Simulation summary

Compound, Space group, Case, Theory, Remark, Cell volume per atom [Å³ per atom], observed
hexagonal WC, P-6m2, at 8 GPa, PBEsol, -, 10.1, "WC (P-6m2) at ambient pressure: volume 10.38 Å³/atom (300 K, diffraction)"
MnS₂, No. 58, -, SevenNet-l3i5 (machine-learned potential), -, 14.2, MnS2 (Pa-3): volume 18.76 Å³/atom (diffraction)
rutile WO₂, -, -, PBE, -, 11.2, WO2 (P21/c): volume 11.09 Å³/atom (diffraction)
CuCoZr₂, No. 6, -, EAM (force field), doubtful: it relaxed to a cell whose proportions differ from the given one's by over 8%, 16.2, -
B2 MgY, -, -, PBEsol, -, 26.5, volume 27.20 Å³/atom (diffraction)
InGa3C3, P-6m2, -, PET-MAD-S 1.6 (machine-learned potential), -, 14.2, -
InCuTe₂, No. 122, -, r2SCAN, -, 30.3, volume 29.33 Å³/atom (diffraction)
SnZrS₄, No. 10, 1.5 GPa, LDA, -, 20.8, -